Q: What does PBE give for tetragonal SnZnS2 in P4/mmm, tetragonal?
A: The mean atomic volume is 19.2 Å3/atom.

Q: What does r²SCAN give for ScInO3 in R32 (+2% biaxial strain in the (0001) plane)?
A: The out-of-plane strain ε⊥ for the (0001) orientation is -1.920 %.

Task: estimate the r²SCAN result for tetragonal NaSnP in P4/nmm, tetragonal (keeping the NaZnP lattice).
Answer: calculated Eg 0.00 eV
Measurements on unstrained NaSnP (P63mc) find an optical gap of 0.95 eV (from a Tauc plot for an indirect gap, at an unstated temperature, by diffuse reflectance).

Q: What does LDA give for MnZn3SeTe3 in Amm2 (at 4 GPa)?
A: The magnetic moment is 0.62 Bohr magnetons per atom.

Task: estimate the PBE+U result for rhombohedral Mn4V3PbO12 in R-3, rhombohedral.
Answer: largest single-site spin moment (m_max) 4.510 μB

Q: What does CHGNet 0.3.0 (machine-learned potential) give for Bi2RuFeO6 in R3 (+1.6% uniaxial strain along [0001], other dimensions held)?
A: The strain-induced change in total energy is 0.693 meV per atom and the uniaxial tensile stress (negative in compression) is 1.038 GPa.

Task: estimate the r²SCAN result for hexagonal tungsten carbide in P-6m2, hexagonal.
Answer: mean atomic volume 10.4 Å3/atom
In the lab, it shows a volume of 10.38 Å³/atom (diffraction).

Q: What does revPBE give for cubic perovskite lead metastannate?
A: The calculated minimum direct band gap is 1.191 eV.
Experimentally, PbSnO3 (Fd-3m) has a band gap of 2.8 eV (powder, UV-vis diffuse reflectance).

Task: estimate the Tersoff (force field) result for orthorhombic GeSi2 in Imm2, orthorhombic (under 1 GPa).
Answer: mean atomic volume 20.6 Å3/atom

Q: What does r2SCAN+D4 give for trigonal tellurium in P3_121, trigonal?
A: The mean atomic volume is 34.6 Å3/atom.
Experiment gives it a volume of 33.77 Å³/atom (diffraction).

Task: estimate the EAM (force field) result for B2 nickel monoaluminide (uniaxial [001] strain of -1.6%).
Answer: frequency of the lowest Γ-point optical mode (negative values denote imaginary frequencies) 322.9 cm^-1

Task: estimate the PBE result for trigonal GaAlN2 in P3m1, trigonal (uniaxial [0001] strain of +0.75%).
Answer: electron effective mass 0.23 mₑ